DFT results

crystal & space group & theory & cell parameter a [angstrom] & cell length c [angstrom] & experiment \\
\hline
Na$_3$WO$_4$Cl & P4/nmm, no. 129 & r2SCAN+D4 & 7.439 & 5.289 & a = 7.518, c = 5.36 Å (293 K, diffraction) \\